First-principles data

We ran r²SCAN on GaMo3N5 (space group P1, triclinic) and found that its calculated VBM–CBM gap is 0.00 eV.

We ran r²SCAN+rVV10 on MgMn2Te3 (space group I4/mmm) and found that its net magnetic moment μ is 0.00 μB per atom.

When WMn2 (space group P63/mmc, hexagonal) is calculated with r²SCAN, the bulk modulus K is 158 GPa.

When YSe2 (space group P21/c, monoclinic) (no spin) is calculated with r²SCAN+rVV10, the average volume per atom is 22.9 Å³/atom.

We ran r²SCAN on Ta2MoN (space group Amm2, orthorhombic) and found that its density is 14.12 g/cm3, its decomposition energy ΔE_d (compound minus competing phases) is 165 meV atom⁻¹, its atomization energy per atom is 7.21 eV per atom and its density of states at the Fermi energy is 0.37 per eV per atom.

When NbTeF2 (space group P21/m) is calculated with r²SCAN+rVV10, the density is 6.11 g/cm3, the decomposition energy ΔE_d (compound minus competing phases) is 32 meV atom⁻¹, the atomization energy per atom is 4.98 eV per atom and the density of states at the Fermi energy is 0.23 per eV per atom.

We ran r²SCAN on YAu3O3 (space group C2/m, monoclinic) and found that its formation enthalpy is -1.40 eV per atom.

We ran r²SCAN on BaLa5Ir3 (space group P21/m, monoclinic) (remark: the magnetic order is undecided) and found that its largest local moment is 0.13 μ_B, its magnetization is 0.01 T and its spin polarization ratio at the Fermi energy (absolute value) is 9 %.

When Ni3Ti5Cl24 (space group C2/m, monoclinic) (element: Ti) is calculated with r²SCAN+U+V, the average U value from linear response theory with r²SCAN is 4.23 eV and the mean linear-response V (metal–ligand, r2SCAN) is 0.19 eV.

We ran r²SCAN on Cr2NiIn (space group P21/m, monoclinic) and found that its density is 7.85 g/cm3, its decomposition energy ΔE_d (compound minus competing phases) is 62 meV atom⁻¹, its atomization energy per atom is 3.56 eV per atom and its density of states at the Fermi energy is 0.41 per eV per atom.

We ran r²SCAN on kotoite (Mg3(BO3)2) and found that its bulk modulus K is 136 GPa.

We ran r²SCAN on Pd3Ge2O5 (space group Cm) (remark: the magnetic order is undecided) and found that its net magnetic moment μ is 0.08 μB per atom.

We ran r²SCAN on Tl2InTaS5 (space group P21/m) and found that its net magnetic moment μ is 0.00 μB per atom.

We ran HSE06 on V5Si4O13F2 (space group P1, triclinic) and found that its calculated minimum direct band gap is 1.32 eV.

When Ni4Fe2O11 (space group R3m, rhombohedral) is calculated with r²SCAN+U, the shear modulus of elasticity is 59 GPa and the Young's modulus is 156 GPa.

When the (110) cubic CaTiO3 surface is calculated with r²SCAN, the E_vac − E_VBM is 6.55 eV.

When Ba(O2)3 (space group C2/c) is calculated with r²SCAN, the net moment per magnetic atom from an unconstrained noncollinear calculation is 0.67 μ_B.

When YSi5 (space group P1, triclinic) is calculated with r²SCAN, the net magnetic moment μ is 0.00 μB per atom.

When Ag2Fe2ZrO5 (space group P-1, triclinic) is calculated with r²SCAN+U, the net magnetic moment μ is 0.01 μB per atom.

We ran r²SCAN on Sr2YAlO5 (space group P42/mnm, tetragonal) and found that its average volume per atom is 15.1 Å³/atom.

When Ca5Fe6O14 (space group Cmc21) is calculated with HSE06, the calculated minimum direct band gap is 3.96 eV.

When TiMn3Co8Si4 (space group Pm-3m, cubic) is calculated with r²SCAN, the average volume per atom is 11.1 Å³/atom.

We ran HSE06 on Fe4AlGeO8 (space group Cm, monoclinic) and found that its calculated minimum direct band gap is 1.08 eV.

When Cu2ZrO5 (space group Cc, monoclinic) is calculated with r²SCAN, the average volume per atom is 10.7 Å³/atom.

When Heusler Co2HfAl is calculated with r²SCAN, the shear modulus of elasticity is 109 GPa and the Young's modulus is 267 GPa.

When Mg2AlNbO6 (space group R3) is calculated with G₀W₀@r²SCAN, before the exciton, the calculated G0W0 band gap without excitonic effects is 6.12 eV.

In experiments on Pd2Ge (P-62m), the density is 10.69 g/cm³ (Fe2P type, X-ray density). We ran r²SCAN on Fe2P-type Pd2Ge and found that its density is 10.50 g/cm3, its decomposition energy ΔE_d (compound minus competing phases) is -65 meV atom⁻¹, its atomization energy per atom is 4.55 eV per atom and its density of states at the Fermi energy is 0.21 per eV per atom.

When ZrPt3 (space group R-3m, rhombohedral) is calculated with r²SCAN, the net magnetic moment μ is 0.00 μB per atom.

When AgZn2InSe4 (space group Pc, monoclinic) is calculated with r²SCAN+rVV10, the density is 5.59 g/cm3, the decomposition energy ΔE_d (compound minus competing phases) is 11 meV atom⁻¹ and the atomization energy per atom is 3.15 eV per atom.

When CsIn2 (space group Pm-3m) is calculated with r²SCAN, the density is 4.43 g/cm3, the decomposition energy ΔE_d (compound minus competing phases) is 55 meV atom⁻¹, the atomization energy per atom is 2.07 eV per atom and the density of states at the Fermi energy is 0.33 per eV per atom.

When Fe4CoIr3 (space group Im-3m, cubic) is calculated with r²SCAN, the net magnetic moment μ is 2.21 μB per atom.

Measurements on Ca2SiO4 (P21/c) find a volume of 12.32 Å³/atom (diffraction). When Ca2SiO4 (space group Fd-3m, cubic) is calculated with r²SCAN, the average volume per atom is 12.1 Å³/atom.